DFT results

Ca2AgCuP2 (P-6m2) / HSE06 hybrid DFT (remark: without LO-TO splitting) / highest Γ-point phonon frequency 307 cm^-1
trigonal Ba3Al2MoO9 (#164), at 6 gigapascals / PET-OMAD-S (machine-learned potential) / volume 12 Å³ per atom
1T-vanadium ditelluride (#164), (0001)-plane biaxial strain: -4.5%, cell clamped out of plane / PBEsol+DMFT / largest screened d-shell local moment in the paramagnetic phase 0.797 μ_B / largest instantaneous d-shell moment m_inst 2.082 μ_B / mass enhancement m*/m 1.750
trigonal In2AlAs2Sb (#156), using the In2AlP2Sb cell parameters / DFT (PBEsol) / calculated bandgap energy 0.0 eV
tetragonal HfNi2B2 (#139) / SevenNet-l3i5 (machine-learned potential) / bulk modulus B 206 GPa
cubic LiZnGe (#216) / r2SCAN meta-GGA / volume 16 Å³ per atom [measured: LiZnGe (P-6m2): volume 16.49 Å³/atom (diffraction)]
orthorhombic GaB4P4Sb (#44) / r2SCAN-L / DOS within ~0.2 eV of EF 0.019 states/eV per atom
tetragonal ordered CoNiAs0.25P0.75 (#107), at 2.5 gigapascals / r2SCAN+SOC / volume 11 Å³ per atom
tetragonal strontium oxide (SrO) (#136) / SevenNet-0 (machine-learned potential) / volume 23 Å³ per atom [measured: SrO (Fm-3m): volume 14.99 Å³/atom (diffraction)]
tetragonal Ag2CdGeS4 (#82), (001)-plane biaxial strain: +2.25%, cell clamped out of plane / MACE-MPA-0 (machine-learned potential) / lowest zone-center optical phonon frequency (negative if imaginary) 36.52 cm^-1
monoclinic CoNiAl5 (#8) / DFT-LDA / DOS within ~0.2 eV of EF 0.517 states/eV per atom
tetragonal Ta4N3 (#139) / r2SCAN meta-GGA / lowest zone-center optical phonon frequency (negative if imaginary) 82.69 cm^-1